DFT results

LDA run on wurtzite BeTe finished: B0 = 65 GPa [expt.: BeTe (F-43m): bulk modulus 66.8 GPa]
PBEsol run on rhombohedral Fe6GeAs (R-3m, rhombohedral), in the unit cell of Ru6GeAs finished: net magnetic moment μ = 1.79 Bohr magnetons per atom
rev-vdW-DF2 run on hexagonal Pt6GeSi2 (P-6, hexagonal) finished: formation energy per atom = -0.47 eV atom⁻¹
HSE06 run on Al3PAs2 (Imm2) finished: calculated minimum direct band gap = 2.317 eV
AM05 run on rhombohedral FeMn2SnO6 (R3, rhombohedral) (remark: not the ground state) finished: net magnetic moment μ = 1.20 Bohr magnetons per atom
PBEsol run on tetragonal Mg2CdZnO4 (P4/mmm, tetragonal), P = 12 GPa finished: volume per atom = 10.0 Å^3/atom
PBEsol run on hexagonal Li3Bi (P6_3/mmc, hexagonal) finished: mass per unit volume = 4.649 g/cm^3, ⟨dNN⟩ = 2.737 Å, cell parameter a = 4.742 Å, c = 8.429 Å, mean Bi-site bond distance (CN = 11) = 2.934 Å [expt.: Li3Bi (cubic, Fm-3m): density 5.03 g/cm³ (X-ray)]
RPBE run on MoTe2, 2D form finished: valence band maximum below the vacuum level = 4.79 eV
PBE run on cubic TiSi (Pm-3m, cubic), P = 1.5 GPa finished: density of states N(E) averaged over approximately EF ± 0.2 eV = 1.575 states/eV per atom, average Fermi velocity = 2.558 10⁵ m/s
EAM (force field) run on orthorhombic Ta2W (Fmmm, orthorhombic), uniaxial strain ε = +1.5% along [100] finished: strain energy Es = 2.188 meV/atom, uniaxial stress (tension positive) = 2.722 GPa
LDA (VWN) run on hexagonal LiIr (P-6m2, hexagonal) (remark: doubtful) finished: average Fermi velocity = 5.091 10⁵ m/s
PBE run on rhombohedral AlGa3O6 (R3, rhombohedral), under biaxial strain of -1.5% in the (0001) plane finished: calculated minimum direct band gap = 3.348 eV [expt.: Al0.5Ga1.5O3 (alloy, monoclinic beta, C2/m): band gap 5.15 eV (film, XPS energy loss onset)]